First-principles data

With r2SCAN+D3(BJ), we obtain for P substituting for As in thortveitite-type Ca2As2O7 (space group C2/m) (1 in 6) a theoretical largest spacing between adjacent energy levels near the Fermi level of 4.543 eV and a theoretical E_gap (HOMO-LUMO) of 4.543 eV.
With DSH, we obtain for Ti-site Au (AuTi) in tetragonal strontium titanate (space group No. 140) (on 1 of 8 sublattice sites) a theoretical largest spacing between adjacent energy levels near the Fermi level of 0.898 eV and a theoretical E_gap (HOMO-LUMO) of 0.000 eV. Experimentally, undoped SrTiO3 (perovskite, I4/mcm) has a band gap of 3.26 eV (single crystal, 3 K, optical absorption).
Calculations on K2SiAs2 (space group No. 72) with HSE06 yield a theoretical largest spacing between adjacent energy levels near the Fermi level of 1.770 eV and a theoretical E_gap (HOMO-LUMO) of 1.770 eV.
Calculations on Ge-site Zn (ZnGe) in CaIrO3-type magnesium metagermanate (on 1 of 6 sublattice sites) with HSE06 yield a theoretical largest spacing between adjacent energy levels near the Fermi level of 2.985 eV, a theoretical E_gap (HOMO-LUMO) of 0.506 eV, a cell spin magnetic moment of 2 μB and a highest spin moment of any atom of 0.401 μB. Experiment gives undoped MgGeO3 (Pbca) an optical gap of 5.68 eV (polycrystal, 295 K, diffuse reflectance).
With HSE06, we obtain for Se-site Br (BrSe) (next to 1 Ag, 2 Al and 1 Sn) in AgAlSnSe4 (silver aluminum tin selenide) (space group No. 74) (on 1 of 16 sublattice sites) a theoretical largest spacing between adjacent energy levels near the Fermi level of 0.433 eV and a theoretical E_gap (HOMO-LUMO) of 0.000 eV. In the lab, undoped AgAlSnSe4 (tetragonal) shows a band gap of 1.85 eV.
With r2SCAN, we obtain for InGa7P2As6 (space group Cm) a theoretical largest spacing between adjacent energy levels near the Fermi level of 0.809 eV and a theoretical E_gap (HOMO-LUMO) of 0.809 eV.
With r2SCAN, we obtain for Ba2H3Br (space group No. 164) a theoretical largest spacing between adjacent energy levels near the Fermi level of 2.649 eV and a theoretical E_gap (HOMO-LUMO) of 2.649 eV.
With HSE06, we obtain for Cd substituting for Tl in TlSbP2S6 (space group P21) (1 in 4) a theoretical largest spacing between adjacent energy levels near the Fermi level of 1.476 eV, a theoretical E_gap (HOMO-LUMO) of 1.476 eV, a cell spin magnetic moment of 1 μB and a highest spin moment of any atom of 0.338 μB. As measured, undoped TlSbP2S6 (P21) has a band gap of 2.34 eV (powder, diffuse reflectance).
With r2SCAN, we obtain for In3Ga5P2As6 (space group P1) a theoretical largest spacing between adjacent energy levels near the Fermi level of 0.475 eV and a theoretical E_gap (HOMO-LUMO) of 0.475 eV.
Calculations on Sn substituting for Al (next to 4 As) in Ga5Al2P3As4 (space group P1) (1 in 4) with HSE06 yield a theoretical largest spacing between adjacent energy levels near the Fermi level of 1.675 eV and a theoretical E_gap (HOMO-LUMO) of 0.000 eV.
With r2SCAN, we obtain for a neutral N vacancy (next to 4 Ga) in InGaN2 (space group P-4m2) (32-atom cell) a theoretical largest spacing between adjacent energy levels near the Fermi level of 1.038 eV and a theoretical E_gap (HOMO-LUMO) of 0.000 eV. As measured, In0.5Ga0.5N (alloy, wurtzite, P63mc) has a band gap of 1.75 eV (film, 295 K, optical absorption).
Calculations on a neutral Be vacancy in BeZnS2 (space group Pna21) (32-atom cell) with HISS yield a theoretical largest spacing between adjacent energy levels near the Fermi level of 4.116 eV, a theoretical E_gap (HOMO-LUMO) of 0.239 eV, a cell spin magnetic moment of 2 μB and a highest spin moment of any atom of 0.401 μB.
With HSE06, we obtain for N-site P (PN) (site 4 of 4) in In3AlN4 (indium aluminum nitride) (space group No. 7) (on 1 of 16 sublattice sites) a theoretical largest spacing between adjacent energy levels near the Fermi level of 1.269 eV and a theoretical E_gap (HOMO-LUMO) of 1.269 eV.
Calculations on Mg-site W (WMg) in orthorhombic magnesium germanium nitride (space group No. 33) (on 1 of 8 sublattice sites) with GW (G₀W₀@r2SCAN) yield a theoretical largest spacing between adjacent energy levels near the Fermi level of 2.542 eV and a theoretical E_gap (HOMO-LUMO) of 0.623 eV. When MgGeN2 (Pna21) is measured, the band gap is 4.28 eV (film, optical transmittance).
Calculations on ilmenite-type zinc metasilicate with DD-RSH-CAM yield a theoretical largest spacing between adjacent energy levels near the Fermi level of 7.869 eV and a theoretical E_gap (HOMO-LUMO) of 7.869 eV.
Calculations on a neutral missing Se atom (VSe) (site 5 of 7) in Hf3Sn2S3Se7 (space group No. 156) (supercell of 45 atoms) with HSE06+D3(BJ) yield a theoretical largest spacing between adjacent energy levels near the Fermi level of 1.041 eV and a theoretical E_gap (HOMO-LUMO) of 1.041 eV.
Calculations on PtS (space group P42/m) with M11 yield a theoretical largest spacing between adjacent energy levels near the Fermi level of 5.900 eV and a theoretical E_gap (HOMO-LUMO) of 5.900 eV. When PtS (tetragonal, B17, P42/mmc) is measured, the band gap is 0.64 eV (polycrystal, thermal gap, p-type).
With RS-DDH, we obtain for Ta-site Nb (NbTa) in GaTaO4 (gallium tantalate) (space group No. 109) (on 1 of 8 sublattice sites) a theoretical largest spacing between adjacent energy levels near the Fermi level of 4.371 eV and a theoretical E_gap (HOMO-LUMO) of 4.371 eV. Experiment gives undoped GaTaO4 (P2/c) a band gap of 4.61 eV (powder, diffuse reflectance).
Calculations on Al4GeSiO10 (space group No. 38) with HSE12 yield a theoretical largest spacing between adjacent energy levels near the Fermi level of 7.175 eV and a theoretical E_gap (HOMO-LUMO) of 7.175 eV.
With HSE06, we obtain for In-site Pt (PtIn) in delafossite copper indium oxide (space group No. 166) (on 1 of 7 sublattice sites) a theoretical largest spacing between adjacent energy levels near the Fermi level of 1.522 eV and a theoretical E_gap (HOMO-LUMO) of 0.000 eV.
With r2SCAN, we obtain for In4ClI3 (space group Cmmm) a theoretical largest spacing between adjacent energy levels near the Fermi level of 1.229 eV and a theoretical E_gap (HOMO-LUMO) of 1.229 eV.
Calculations on Ta-site Hf (HfTa) in half-Heusler TaCoSn (on 1 of 8 sublattice sites) with r2SCAN (remark: doubtful: the moment doesn't fit the electron count, so bands are partly filled on this k-mesh) yield a theoretical largest spacing between adjacent energy levels near the Fermi level of 1.046 eV and a theoretical E_gap (HOMO-LUMO) of 0.000 eV.
Calculations on Ag4TeO4S (space group P213) with r2SCANh yield a theoretical largest spacing between adjacent energy levels near the Fermi level of 1.824 eV and a theoretical E_gap (HOMO-LUMO) of 1.824 eV.
Calculations on a neutral Zn vacancy (5-fold site) in CuZn2WO6 (space group P1) (30-atom cell) with PBE0 (remark: doubtful) yield a theoretical largest spacing between adjacent energy levels near the Fermi level of 2.312 eV.